First-principles data

At the r2SCAN+U level, Be₂Fe(PO₄)₂ (P3̄) shows an enthalpy of formation of -2.61 eV/atom.

At the r²SCAN level, GdLu₃S₆ (P2₁/m) shows an enthalpy of formation of -2.33 eV/atom.

At the HSEsol level, InAlS₃ (P6₁) shows an enthalpy of formation of -0.96 eV/atom.

At the HSE06 level, CsSn (I4̄) shows a theoretical smallest direct band-gap energy Eg,dir of 1.26 eV.

At the HSE06 level, RbInMo2O8 (P-3m1) shows a mean atomic volume of 19.3 Å³/atom. As measured, it has a volume of 18.62 Å³/atom (diffraction).

According to r2SCAN linear response, mean field, Ca₃Fe₂O₄Br₂ (I4/mmm) has a molecular-field Néel point from a linear-response calculation of 1414 K.

According to r2SCAN+U+rVV10, Li₇V₂O₂Cl₉ (Immm) has an enthalpy of formation of -2.06 eV/atom.

At the r2SCAN+U level, Cu₃CrF₁₂ (R3̄c) shows a ρ of 4.37 g cm⁻³.

According to HSE06, KYS₂ (P6₃mc) has an enthalpy of formation of -2.07 eV/atom.

At the r2SCAN+U level, NaNiO₂ (I4̄2d) shows a net magnetization of 0.00 Bohr magnetons per atom.

According to r²SCAN, Ni2Al (P-3m1) has a mean atomic volume of 11.2 Å³/atom.

According to HSE06, CsTlO2 (P63/mmc) has a theoretical smallest direct band-gap energy Eg,dir of 2.32 eV.